First-principles data

Crystal	Symmetry	Functional	Result	experiment
PbFCl-type LaOCl	-	DFT-PBE	energy of formation -3.17 eV per atom	formation enthalpy = -1014 kJ/mol (powder, average of published experimental values)
Rb5Co2F12	P-1	r2SCAN+U	calculated band gap 0.68 eV	-
hexagonal NbCo3B2	P6/mmm	DFT-r2SCAN	net moment 0.00 μB per atom	-
monoclinic Na2Fe2TeSe3	C2	DFT-r2SCAN	calculated least direct gap 1.14 eV	-
rhombohedral Li2MgMn3O8	R-3m	DFT-r2SCAN	density 4.02 g/cm³; cohesive energy 4.95 eV/atom	-
tetragonal KB(OH)4	I41/a	G0W0@r2SCAN	calculated excess of the least direct gap over the band gap by G0W0, before the exciton 0.24 eV	-
monoclinic NbCl4	C2/m	r2SCAN+D4	volume 25.0 Å³ per atom	volume = 24.57 Å³/atom (diffraction)
orthorhombic As2SeS2	Cmc21	vdW-DF3-opt2	net moment 0.00 μB per atom	-
orthorhombic Zn2SiS4	Pmn21	DFT-PBE	density 3.19 g/cm³; energy above competing phases 29 meV/atom; cohesive energy 3.45 eV/atom	-
La3BN2(CN2)3	P2/m	DFT-r2SCAN	net moment 0.00 μB per atom	-
Cs3NiO6	Imma	a learned potential, which relaxed it where DFT didn't	volume, as a learned potential alone relaxes it 22.69 Å³ per atom; formation energy, as a learned potential alone relaxes it -1.011 eV per atom; energy above rivals, as a learned potential alone relaxes it 107 meV per atom	-
Cu2Mn5O12	P-1	DFT-PBE	largest atomic moment 2.37 μB; magnetisation 0.17 T; lead of parallel spins over the best other order -9 meV per magnetic atom	-
tetragonal Li3YNiSi2	P4/nmm	DFT-PBE	energy of formation -0.48 eV per atom	-
monoclinic Fe5CrO8	C2/m	r2SCAN+U	calculated least direct gap 0.94 eV	-
rhombohedral TlBiTe2	R-3m	r2SCAN+rVV10	volume 34.7 Å³ per atom	-
Be11B2C5	P3m1	DFT-HSE06	calculated band gap 1.22 eV	-